Computed values

Sc$_{5}$Se$_{3}$ (Pnma, #62)
functional: r2SCAN+rVV10
formation energy from the elements: -1.28 eV/atom

VSc$_{4}$Zn$_{3}$Ag$_{8}$F$_{28}$ (P$\bar{1}$, #2)
functional: r2SCAN
formation energy from the elements: -2.71 eV/atom

B2 MgY
functional: r2SCAN
formation energy from the elements: -0.11 eV/atom
experimental value: formation enthalpy -25.2 kJ/mol (powder)

InCu$_{5}$Pt$_{6}$ (C2/m, #12)
functional: r2SCAN
formation energy from the elements: -0.23 eV/atom

W$_{2}$Ta$_{3}$ (I4/mmm, #139)
functional: r2SCAN+rVV10
formation energy from the elements: -0.09 eV/atom

VScO$_{3}$ (Pnma, #62)
functional: r2SCAN+U
formation energy from the elements: -3.20 eV/atom

Sb$_{4}$As$_{3}$ (R$\bar{3}$m, #166)
functional: r2SCAN+rVV10
formation energy from the elements: 0.01 eV/atom

Ni$_{12}$LaB$_{6}$ (Cmc2$_{1}$, #36)
functional: r2SCAN
formation energy from the elements: -0.41 eV/atom